DFT results

Compound, Space group, Case, Functional, Calculated VBM–CBM gap [eV], experiment
PbSe, I4₁/amd, -, r²SCAN+rVV10, 1.16, "PbSe (rocksalt, Fm-3m): band gap 0.26 eV (direct)"
MgFeP₈, P-1, -, r²SCAN+rVV10, 0.13, -
Bi₃Pt₃O₁₁, Pn-3, -, r²SCAN, 0.00, -
LaScOSe₂, Pnma, -, HSE06, 2.00, -
ZrO₂, I4/mmm, -, HSE06, 5.94, ZrO2 (phase not stated): band gap 5.6 eV (nominal reported gap)
Na3AgS2, R-3c, -, HSE06, 3.20, -
MgNiSn, Pnma, -, r²SCAN, 0.00, -
NaBi₃O₄Br₂, Amm2, -, r²SCANh, 3.30, -
KMo₂F₇, Fm-3m, -, HSE06, 3.15, -
WTeS, R3m, -, rev-vdW-DF2, 0.26, -
Cs3SnF5, I4cm, -, HSE06, 4.81, -
La2O2Cl, I4/mmm, -, r²SCAN+rVV10, 0.14, -
27R-SiC, R3m, -, PBE, 2.35, "SiC (4H polytype, P63mc): band gap 3.26 eV"
NaCoGeO₄, P-6, no spin, r²SCAN, 1.95, -
PaOF3, P2/m, -, HSE06, 5.18, -
SrNiGe₂, Cmcm, -, r²SCAN, 0.00, -